{"compound": "BaLaNiO4", "space_group": "I4mm", "method": "MACE-MPA-0 (machine-learned potential)", "remark": "without LO-TO splitting", "highest phonon wavenumber at q = 0 (without LO–TO splitting) [cm⁻¹]": 463}
{"compound": "SrMgPO4F", "space_group": "C2/c", "method": "HSE06", "remark": "without LO-TO splitting", "highest phonon wavenumber at q = 0 (without LO–TO splitting) [cm⁻¹]": 1066}
{"compound": "antifluorite Mg2Si", "system": "-1.2% [001] uniaxial strain", "method": "r2SCAN", "remark": "without LO-TO splitting", "highest phonon wavenumber at q = 0 (without LO–TO splitting) [cm⁻¹]": 291, "measured": "unstrained Mg2Si (Fm-3m): highest zone-centre phonon 267 cm⁻¹ (at 300 K)"}
{"compound": "MgAl2Ge2", "space_group": "P-3m1", "method": "r2SCAN", "remark": "without LO-TO splitting", "highest phonon wavenumber at q = 0 (without LO–TO splitting) [cm⁻¹]": 325}
{"compound": "chalcopyrite CuGaSe2", "system": "(100) plane strained biaxially by +1%, remaining dimensions unchanged", "method": "PBEsol", "remark": "without LO-TO splitting", "highest phonon wavenumber at q = 0 (without LO–TO splitting) [cm⁻¹]": 236, "measured": "unstrained CuGaSe2 (I-42d): highest zone-centre phonon 257 cm⁻¹ (polarised infrared reflectivity)"}
{"compound": "TlSiS3", "space_group": "P-31m", "system": "+1.5% biaxial strain parallel to (0001)", "method": "PET-OMAD-S+D3(BJ) (machine-learned potential)", "remark": "without LO-TO splitting", "highest phonon wavenumber at q = 0 (without LO–TO splitting) [cm⁻¹]": 533}
{"compound": "CsPdBr3", "space_group": "C2/m", "system": "+4.5% biaxial strain in the (100) plane", "method": "PBEsol", "remark": "without LO-TO splitting", "highest phonon wavenumber at q = 0 (without LO–TO splitting) [cm⁻¹]": 265}
{"compound": "chalcopyrite-ordered GaSb0.5As0.5", "method": "PBEsol", "remark": "without LO-TO splitting", "highest phonon wavenumber at q = 0 (without LO–TO splitting) [cm⁻¹]": 252}